[PBEsol+U] Ni2VPO7 (Cm), spins 120° spiral: net magnetization = 0.00 μB/atom
[optPBE-vdW] tetragonal Mn3TaZr2 (P4/mmm), uniaxially strained by -0.8% along [001]: net magnetization = 0.00 μB/atom
[PBEsol] cubic Pd3NiFe12 (Pm-3m): single-crystal elastic constant C44 = 111.7 GPa, maximum local spin moment = 2.842 μ_B, Poisson's ratio (Voigt–Reuss–Hill average) = 0.352, speed of sound (longitudinal, polycrystalline) = 5.635 km s⁻¹, transverse elastic wave velocity in the polycrystal = 2.693 km s⁻¹, Debye temperature (elastic) = 392.8 K
[LDA] orthorhombic HgAg2SiS2Se2 (Fmm2): bulk modulus = 70 GPa
[HSE06] monoclinic InAlB8P6Sb4 (Pm), uniaxially strained by -1% along [010]: computed E_gap = 0.63 eV
[PBEsol] tetragonal SnZrPb2O6 (P4/mmm): volume = 13.8 Å^3/atom
[HSE06] tetragonal Ni4MnY2As3 (P-4m2), keeping the Y2MnNi4P3 lattice: electronic DOS in a window of about ±0.2 eV centered on the Fermi energy = 0.326 states/eV per atom, spin polarization P close to the Fermi level = 1.06 %, maximum local spin moment = 3.825 μ_B
[MACE-MPA-0+D3(BJ) (machine-learned potential)] PbPtO3 (Cmcm): enthalpy of formation = -0.93 eV per atom
[SevenNet-0 (machine-learned potential)] triclinic AuCaF5 (P-1) (remark: without LO-TO splitting): highest Γ-point phonon frequency = 558 cm^-1
[r2SCAN+D3(BJ)] monoclinic ReTa2S3Se3 (Cm): electronic DOS in a window of about ±0.2 eV centered on the Fermi energy = 0.345 states/eV per atom
[r2SCAN] monoclinic Ni2Pt3Fe2 (Cm), biaxially strained by -3% in the (010) plane, cell otherwise fixed: net magnetization = 1.19 μB/atom
[PBEsol] monoclinic GaAuNa2F6 (C2/m), keeping the Ag2AuGaF6 lattice: Debye temperature (elastic) = 240.8 K
[r2SCAN] tetragonal Ni3P (I-4), uniaxially strained by -2.4% along [001]: volume = 10.6 Å^3/atom [measured: unstrained Ni3P (I-4): volume 10.98 Å³/atom (diffraction)]
[GAM] rhombohedral SnSi5 (R32): softest optical mode frequency at q = 0 (negative if unstable) = 78.96 cm^-1
[HSE06+D3(BJ)] monoclinic Bi6S2Te7 (C2/m), biaxially strained by -4.5% in the (100) plane, cell otherwise fixed: computed E_gap = 0.62 eV
[mBEEF] orthorhombic CrZrSb (Pnma): maximum local spin moment = 3.330 μ_B
[PET-OMat-S (machine-learned potential)] orthorhombic MgCs2ClI3 (Immm): bulk modulus = 13 GPa
[r2SCAN] monoclinic Rh2MnSO8 (P2/m): net magnetization = 0.25 μB/atom
[Stillinger-Weber (force field)] CdHgSSe (P3m1), -2.4% biaxial strain in the (0001) plane: strain energy Es = 10.81 meV atom⁻¹, direction-averaged in-plane stress σip (positive for tension) = -2.795 GPa
[evGW0@r2SCAN] trigonal La2GeBr2 (P-3m1): computed smallest direct gap = 0.889 eV
[EAM (force field)] monoclinic Cu4PtCo3 (P2/m), biaxial ε∥ = -1.6%, (001) plane: strain energy Es = 2.694 meV atom⁻¹, direction-averaged in-plane stress σip (positive for tension) = -2.411 GPa
[PBEsol] monoclinic In2Au3Ag3 (C2), biaxial ε∥ = +3%, (001) plane: electronic DOS in a window of about ±0.4 eV centered on the Fermi energy = 0.305 states/eV per atom, direction-averaged in-plane stress σip (positive for tension) = 3.050 GPa
[PBEsol] monoclinic TaYN2O (P21/c): theoretical density = 8.493 g cm⁻³, mean distance to the closest neighbouring atom = 2.074 Å, unit cell dimension a = 5.585 Å, unit cell dimension b = 5.593 Å, cell parameter along the c axis = 7.858 Å, conventional-cell β = 90.06 °
[AM05] rhombohedral Fe3N2 (R-3c), 120° magnetic order: volume = 8.5 Å^3/atom